Computed values

Within rVV10, Te4As3PI4 (P3m1) (+0.8% uniaxial strain along [1-100]) (remark: without LO-TO splitting) is found to have a highest-frequency Γ mode without LO–TO splitting of 238 1/cm.
Measurements on unstrained CN (Pbca) find a highest zone-centre phonon of 2340 cm⁻¹ (20 K, Raman spectroscopy). Within HSE06, CN (Pnnm, No. 58) (-4.5% biaxial (010) strain at constant perpendicular cell length) (remark: without LO-TO splitting) is found to have a highest-frequency Γ mode without LO–TO splitting of 1565 1/cm.
Ta2CrFe (Fm-3m, No. 225) (+3% isotropic strain within the (001) plane) was studied in PBEsol (remark: without LO-TO splitting), where its highest-frequency Γ mode without LO–TO splitting equals 293 1/cm.
Within PET-OMat-S (machine-learned potential), Li2MgCdN2 (R3m, No. 160) (remark: without LO-TO splitting) is found to have a highest-frequency Γ mode without LO–TO splitting of 520 1/cm.